## AuCuCl2 (space group R3m), at 1.5 GPa
WC results
calculated lowest direct bandgap: 0.167 eV

## alpha-germanium monosulfide
r2SCAN meta-GGA results
calculated lowest direct bandgap: 1.555 eV
expt.: smallest direct gap 1.6 eV (single crystal, room-temperature absorption)

## tetragonal PbGeC2 (space group No. 115), ε_[110] = +1%, uniaxial
HSE06@PBE results
calculated lowest direct bandgap: 1.085 eV

## SnCdO2 (space group P4mm), on the lattice of SnZnO2
vdW-DF-cx results
calculated lowest direct bandgap: 0.956 eV

## trigonal ZnMgAsI (space group No. 156)
r2SCANh results
calculated lowest direct bandgap: 1.410 eV

## KI, sheet, on the lattice of TlI
HSE06@PBE results
calculated lowest direct bandgap: 4.950 eV

## orthorhombic Ti2HfO6 (space group No. 21), under an applied pressure of 2 GPa
PBEsol0 results
calculated lowest direct bandgap: 6.251 eV

## GaAlN2 (space group P3m1)
DFT-LDA results
calculated lowest direct bandgap: 2.901 eV

## γ-Si3N4 (space group Fd-3m)
PBE0@PBE results
calculated lowest direct bandgap: 5.452 eV
expt.: band gap 5.05 eV

## tin disulfide (SnS2), two-dimensional (2D) nanosheet
HSEsol results
calculated lowest direct bandgap: 2.666 eV

## rhombohedral TaLi7O6 (space group No. 146), under biaxial strain of +0.5% in the (0001) plane
HSE06@PBE results
calculated lowest direct bandgap: 6.520 eV

## monoclinic Sb4Ga3BN8 (space group No. 6)
rev-vdW-DF2 results
calculated lowest direct bandgap: 0.704 eV

## trigonal ordered Ge0.625Si0.375 (space group No. 156), under an applied pressure of 1.5 GPa
PBE0 results
calculated lowest direct bandgap: 1.658 eV

## monoclinic TaYLi4O6 (space group No. 5), ε_[100] = +1.6%, uniaxial
PBE0@PBE results
calculated lowest direct bandgap: 6.595 eV

## Be4TeO7 (space group F-43m), -1.5% biaxial strain in the (111) plane
HSE06@PBE results
calculated lowest direct bandgap: 3.457 eV

## orthorhombic ordered AlP0.25As0.75 (space group No. 38), (001) plane strained biaxially by +2.25%, remaining dimensions unchanged
mBJ results
calculated lowest direct bandgap: 2.132 eV

## monoclinic lanthanum tantalate (LaTaO4) (space group No. 13), +2.25% shear, axes [001] and [010]
DFT (PBE) results
calculated lowest direct bandgap: 4.133 eV

## KMgYN2 (space group P-4m2), at 1 GPa
DFT (PBEsol) results
calculated lowest direct bandgap: 1.602 eV

## TiSnO4 (space group Cmmm)
HSEsol results
calculated lowest direct bandgap: 3.195 eV

## rhombohedral ordered SnS1.75Se0.25 (space group No. 160)
DFT (PBE) results
calculated lowest direct bandgap: 0.966 eV

## trigonal Al4TeSe2S (space group No. 156)
PBE+D3(BJ) results
calculated lowest direct bandgap: 1.330 eV

## orthorhombic MoW2Si6 (space group No. 21), under biaxial strain of +2.4% in the (100) plane
r2SCANh results
calculated lowest direct bandgap: 1.087 eV

## Y2HfZrO7 (space group Cm), on the lattice of Y2HfGeO7
PW91 results
calculated lowest direct bandgap: 4.434 eV

## CsAlSiO4 (space group P63)
DFT (PBE) results
calculated lowest direct bandgap: 4.687 eV